According to PBE, LiGaC (P63/mmc) has a bulk modulus B of 74 GPa.
According to MACE-MPA-0 (machine-learned potential), Pb2HfNbO6 (I4mm) has a bulk modulus B of 111 GPa.
According to PBEsol, W (Im-3m) has a bulk modulus B of 326 GPa. In the lab, W (Im-3m) shows a bulk modulus of 314 GPa (at low temperature).
At the SevenNet-0 (machine-learned potential) level, Sr3ZrTi2O9 (P-3m1) shows a bulk modulus B of 158 GPa.
According to PET-MAD-S 1.6 (machine-learned potential), MgZnHgTe3 (C2221) has a bulk modulus B of 41 GPa.
According to PET-OMat-S (machine-learned potential), Pt2GeSi (P21) has a bulk modulus B of 157 GPa.
At the PET-MAD-S 1.6 (machine-learned potential) level, rock-salt MgSe (Fm-3m) shows a bulk modulus B of 66 GPa. Experimentally, MgSe (Fm-3m) has a bulk modulus of 62.8 GPa (powder, energy-dispersive X-ray diffraction under pressure).
According to LDA, wurtzite GaN (P63mc) has a bulk modulus B of 199 GPa. Measurements on it find a bulk modulus of 188 GPa (hexagonal).
According to rev-vdW-DF2, 2H-WSe2 (P63/mmc) has a bulk modulus B of 50 GPa. When WSe2 (P63/mmc) is measured, the bulk modulus is 72 GPa.
According to PBE+D3(BJ), InGaSeTe (P-6m2) has a bulk modulus B of 27 GPa.
According to MACE-MPA-0 (machine-learned potential), Fe7Pt8Ni (Cmmm) has a bulk modulus B of 204 GPa.
At the PBE level, NbRuSb half-Heusler shows a bulk modulus B of 169 GPa.
According to PET-OMat-S (machine-learned potential), CdFe2O4 (I41/amd) (remark: doubtful) has a bulk modulus B of 148 GPa.
According to MACE-MPA-0 (machine-learned potential), MgMn2O4 (Fddd) (remark: doubtful) has a bulk modulus B of 134 GPa. Measurements on MgMn2O4 (tetragonal spinel, I41/amd) find a bulk modulus of 156 GPa (high-pressure synchrotron powder XRD).
According to MACE-MPA-0 (machine-learned potential), CuCd2ZnO4 (P3m1) has a bulk modulus B of 105 GPa.
According to LDA, KO3Cl phase II has a bulk modulus B of 28 GPa.
According to PBE, ZrSnTe (P4/nmm) has a bulk modulus B of 83 GPa.
At the PBEsol level, InAl2Sb3 (P3m1) shows a bulk modulus B of 50 GPa.
At the r²SCAN level, CaCuO2 (P4/mmm) shows a bulk modulus B of 137 GPa. Measurements on it find a bulk modulus of 96 GPa.
According to PBE, Pt (Fm-3m) has a bulk modulus B of 246 GPa. When it is measured, the bulk modulus is 275.3 GPa.
At the PET-OMat-S (machine-learned potential) level, Cr4Sn2CN (P-3m1) shows a bulk modulus B of 114 GPa.
According to r²SCAN, Mo (Im-3m) has a bulk modulus B of 272 GPa. When it is measured, the bulk modulus is 266 GPa (isothermal, piston-cylinder compression).
According to PET-OMat-S (machine-learned potential), ZrTi3Si3Ge (Pm) has a bulk modulus B of 138 GPa.
According to PBE, cubic CaTiO3 (Pm-3m) has a bulk modulus B of 175 GPa. When CaTiO3 (perovskite, Pnma) is measured, the bulk modulus is 177 GPa (adiabatic).
At the PET-MAD-S 1.6 (machine-learned potential) level, SrZrO3 (Pm-3m) (external pressure of 5 GPa) shows a bulk modulus B of 181 GPa. Experiment gives SrZrO3 (Pnma) at ambient pressure a bulk modulus of 157 GPa (powder, quoted from McKnight et al. and Knight and Bull).
At the PBEsol level, MgO (P42/mnm) (keeping the ZnO lattice) shows a bulk modulus B of 115 GPa. In experiments on unstrained MgO (phase not stated), the bulk modulus is 160 GPa (single crystal, adiabatic, Birch-Murnaghan fit, shock-wave Hugoniot).
At the MACE-MPA-0 (machine-learned potential) level, ordered In0.5Ga0.5As (P-4m2) (keeping the InGaSb2 lattice) shows a bulk modulus B of 21 GPa.
At the PET-OMat-S (machine-learned potential) level, PtPdGeSi (P4mm) shows a bulk modulus B of 145 GPa.
At the PBE level, Zr3Ge3N8 (R-3m) shows a bulk modulus B of 189 GPa.
At the PET-MAD-S 1.6+D3(BJ) (machine-learned potential) level, Al4Te2SeS (P3m1) (on the lattice of Ga4Te2SeS) shows a bulk modulus B of 34 GPa.
At the PBE level, face-centered cubic Ru shows a bulk modulus B of 308 GPa. When Ru (hcp, P63/mmc) is measured, the bulk modulus is 320.8 GPa.
At the r²SCAN level, Ag2ScAlO4 (P-3m1) shows a bulk modulus B of 150 GPa.